| Compound | Symmetry | System | Theory | Result | experimental value |
|---|---|---|---|---|---|
| Tb4WGa12 | Im-3m | - | DFT (r2SCAN) | ρ 8.60 g/cc; E_hull (compound itself excluded from the hull) 50 meV atom⁻¹; DOS at the Fermi level 0.37 per eV per atom | - |
| KHf2Zr2N5 | R-3m | - | DFT-PBEsol | bulk modulus K 175 GPa | - |
| NaCu5S3 | Cmcm | - | r2SCANh | cell volume per atom 17 Å³/atom | - |
| ScFeB2 | Pnma | - | DFT (r2SCAN) | ρ 4.99 g/cc; E_hull (compound itself excluded from the hull) 89 meV atom⁻¹; cohesive energy per atom 5.86 eV per atom; DOS at the Fermi level 0.18 per eV per atom | - |
| RbNi2AlO6 | R-3 | Co-for-Ni substitution | r2SCAN, against HSE06's band edges | donor depth below Ec 2.35 eV; acceptor ionization energy ΔEA from the valence band edge 2.50 eV; deepest defect transition level, from the nearer of the VBM and CBM 0.92 eV; acceptor-related emission peak energy 2.12 eV; classical energy barrier to non-radiative capture at the defect 4.88 eV | - |
| Ti7Sn3O20 | Cmmm | - | hybrid DFT (HSE06) | cell volume per atom 11 Å³/atom | - |
| In23RuAs7Te24Se | Cm | - | r2SCAN+rVV10 | calculated electronic band gap 0.1 eV | - |
| Hf5Tl2B8 | P-6m2 | - | DFT (r2SCAN) | heat of formation -0.8 eV per atom | - |
| antiperovskite La3InO | Pm-3m | - | DFT (r2SCAN) | ρ 6.91 g/cc; E_hull (compound itself excluded from the hull) -64 meV atom⁻¹; cohesive energy per atom 5.00 eV per atom; DOS at the Fermi level 0.53 per eV per atom | - |
| Al32BiAs31 | P-43m | - | r2SCANh | cell volume per atom 23 Å³/atom | - |
| CuGaHfS3 | Cmcm | - | DFT (r2SCAN) | ion-clamped dielectric constant (r²SCAN) 10.55 | - |
| Sc6(CN2)3N4 | C2/m | temperature: 1600 | PET-MAD, by classical dynamics at 300 K | linear thermal expansion coefficient at 300 K from molecular dynamics with a universal interatomic potential 10.1 ppm/°C | - |
| cristobalite-type BAsO4 | - | neutral O vacancy defect | r2SCAN with the RPA's correction | RPA-corrected oxygen vacancy formation energy 2.94 eV | - |
| Mg4Ni3Pt9 | Pm-3m | - | DFT (r2SCAN) | bulk modulus K 186 GPa | - |
| Cd(NH3)2Cl2 | C2/m | - | r2SCAN+rVV10 | heat of formation -0.7 eV per atom | Cd(NH3)2Cl2 (Cmmm): formation enthalpy = -152 kcal/mol (298 K) |
| LiSc6RhBr12 | R-3 | - | DFT (r2SCAN) | ρ 4.11 g/cc; E_hull (compound itself excluded from the hull) -3 meV atom⁻¹; cohesive energy per atom 4.11 eV per atom | - |
| Sc3Hg2N2 | R-3m | - | r2SCAN+rVV10 | cell volume per atom 16 Å³/atom | - |
| LiCu6O8 | P-1 | - | DFT (r2SCAN) | shear modulus μ 31 GPa; Young's modulus 83 GPa | - |
| AgCSO3F3 | R-3 | - | r2SCAN+rVV10 | cell volume per atom 14 Å³/atom | volume = 14.78 Å³/atom (100 K, diffraction) |
| Sc4Zr3WN8 | R-3m | - | DFT (r2SCAN) | heat of formation -1.9 eV per atom | - |
| BaF2 | P4/nmm | - | DFT (r2SCAN) | heat of formation -4.1 eV per atom | BaF2 (Fm-3m): formation enthalpy = -1207.1 kJ/mol, or -4.1703 eV/atom (298 K) |
| AmF2 | Pnma | - | DFT (r2SCAN) | ρ 10.15 g/cc; E_hull (compound itself excluded from the hull) -33 meV atom⁻¹; cohesive energy per atom 5.12 eV per atom | - |
| Ag2HgGeTe4 | I-42m | - | r2SCAN+rVV10 | bulk modulus K 46 GPa | - |
| ScCuSb | F-43m | compare: mixture | DFT-PBEsol | volume calculated with the PBEsol functional 19.30 Å³/atom; PBEsol formation energy -0.538 eV per atom | - |